Computed values

SnSi3O8 (Pmmm), biaxial ε∥ = -1%, (001) plane | PBEsol+D3 | theoretical electronic band gap: 3.1 eV
In6TeS5, 2D sheet, +0.75% uniaxial strain along the shortest lattice vector | SevenNet-0 (machine-learned potential) | ΔE vs. the undeformed cell: 0.176 meV/atom | uniaxial stress (tension positive): 0.240 N/m
HgZnS2 (P63mc) | PBE+D3(BJ) | directionally averaged hole effective mass (harmonic mean): 0.176 mₑ | polycrystalline shear modulus in the Voigt-Reuss-Hill approximation: 20.33 GPa | E_Hill: 55.12 GPa | second-order elastic constant C11: 86.05 GPa | second-order elastic constant C12: 49.28 GPa
Ge7Si (P3m1), +1% biaxial (0001) strain at constant perpendicular cell length | GFN1-xTB (tight binding) (remark: doubtful: the gap is so narrow that the bands may be crossed or inverted) | theoretical minimum vertical band gap: 0.060 eV
B2 CsI | PET-OMat-S+D3(BJ) (machine-learned potential) | mean atomic volume: 48 Å3/atom; vs observed: volume 47.62 Å³/atom (diffraction)
AlB3N4 (P-43m) | DFT (LDA) | mean atomic volume: 7 Å3/atom
BaO6BrCl (Cc), biaxial ε∥ = +2.4%, (010) plane | DFT-PBEsol (remark: doubtful) | CBM effective mass: 1.72 mₑ
TiNbN2 (P4/mmm), -0.8% [001] uniaxial strain | SCAN (remark: doubtful: the k-mesh, or the interpolation on it, may be too coarse) | near-Fermi-level density of states (DOS, window half-width ≈ 0.2 eV): 0.455 states/eV per atom | ⟨vF⟩: 7.834 10⁵ m/s
Mg3Zn3S5Se (P3m1), -0.75% [11-20] uniaxial strain | DFT-r2SCAN | directionally averaged hole effective mass (harmonic mean): 0.501 mₑ | ΔE vs. the undeformed cell: 0.308 meV/atom | tension-positive uniaxial stress: -0.578 GPa
B2 PdAl (Pm-3m) | DFT (LDA) | near-Fermi-level density of states (DOS, window half-width ≈ 0.2 eV): 0.316 states/eV per atom | ⟨vF⟩: 9.928 10⁵ m/s
Li2LaCd (Fm-3m), same cell size and shape as Li2LaIn | RPBE+D3 | near-Fermi-level density of states (DOS, window half-width ≈ 0.2 eV): 1.147 states/eV per atom | ⟨vF⟩: 2.637 10⁵ m/s
SrAs2O6 (P-31m) | DFT-PBEsol | mean atomic volume: 13 Å3/atom
hexagonal close-packed La, biaxial ε∥ = -0.8%, (0001) plane | DFT-r2SCAN | near-Fermi-level density of states (DOS, window half-width ≈ 0.2 eV): 1.866 states/eV per atom | ⟨vF⟩: 3.601 10⁵ m/s | ΔE vs. the undeformed cell: 0.821 meV/atom | mean in-plane stress σ∥ (positive = tensile): -0.404 GPa
Ga3AlO6 (Cm), +2% uniaxial strain along [010] | HSE06@PBE | theoretical electronic band gap: 4.4 eV; vs observed: Al0.5Ga1.5O3 (alloy, monoclinic beta, C2/m): band gap 5.15 eV (film, XPS energy loss onset)
In2Al5 (C2/m), biaxial ε∥ = -0.5%, (100) plane | DFT-PBEsol | near-Fermi-level density of states (DOS, window half-width ≈ 0.2 eV): 0.400 states/eV per atom
SiGe (P3m1) | DFT-PBEsol | mean atomic volume: 21 Å3/atom
ScBi2TiO6 (R3) | SevenNet-l3i5 (machine-learned potential) (remark: without LO-TO splitting) | highest Γ-point phonon frequency: 556 cm-1
HfWO4 (Pc) | DFT-r2SCAN (remark: doubtful: it includes the strain energy of another functional's geometry) | formation energy per atom: -2.8 eV atom⁻¹
NdFeAgSi3 (P-6m2) | DFT-PBE | crystallographic density Dx: 6.594 g/cc | mean NN distance: 2.583 angstrom | a-axis length: 5.345 angstrom | unit cell dimension c: 3.992 angstrom | average nearest-neighbor distance at the 6-coordinate Ag site: 2.595 angstrom
wurtzite AlN (P63mc), +1.6% [11-20] uniaxial strain | MEAM (force field) | mean atomic volume: 10 Å3/atom; vs observed: unstrained AlN (P63mc): volume 10.43 Å³/atom (diffraction)
WMoTe4, 2D sheet | revTPSS | theoretical minimum vertical band gap: 1.211 eV
Ga4Sb3As (P-43m), +1% [001] uniaxial strain | PBE+D3(BJ) | theoretical electronic band gap: 0.0 eV; vs observed: unstrained GaAs0.25Sb0.75 (alloy, F-43m): band gap 0.68 eV (polycrystal, 300 K, optical)
PbO, sheet | DFT-r2SCAN | E_vac − E_CBM: 1.7 eV
GaAlAsSb (R3m) | PET-OMat-S (machine-learned potential) (remark: without LO-TO splitting) | highest Γ-point phonon frequency: 346 cm-1
HfTeF2 (P4/mmm), biaxial ε∥ = +2%, (001) plane | PET-MAD-S 1.6 (machine-learned potential) | mean atomic volume: 25 Å3/atom
InB7N6P2 (Cm), pressure: 1.5 GPa | PBE+D3(BJ) | crystallographic density Dx: 3.337 g/cc | mean NN distance: 1.561 angstrom | average nearest-neighbor distance at the 3-coordinate In site: 2.137 angstrom
MoP (P-6m2), pressure: 3 GPa | DFT-PBEsol | near-Fermi-level density of states (DOS, window half-width ≈ 0.2 eV): 0.382 states/eV per atom | ⟨vF⟩: 6.330 10⁵ m/s | isotropically averaged Drude plasma energy: 5.602 eV | in-plane Drude plasma frequency: 5.297 eV | free-carrier plasma energy in the c direction: 6.167 eV | ρ × λ (directional average): 10.90 10⁻¹⁶ Ω m²
PbSi2N4 (I-42d) | DFT-r2SCAN | total (electronic + ionic) dielectric constant: 15
LaScS3 (Pnma) | PET-MAD-S 1.6 (machine-learned potential) | mean atomic volume: 23 Å3/atom
KTiH3 (Pm-3m) | LDA (VWN) (remark: not the ground state) | largest local magnetic moment (spin contribution): 1.289 μB
SnSb2Te4, 2D sheet, uniaxial strain εyy = +1.5%, y in-plane and ⊥ shortest lattice vector | DFT-PBEsol | ΔE vs. the undeformed cell: 1.219 meV/atom | uniaxial stress (tension positive): 1.156 N/m
KScZr2O6 (Amm2) | DFT-PBE | formation energy per atom: -3.1 eV atom⁻¹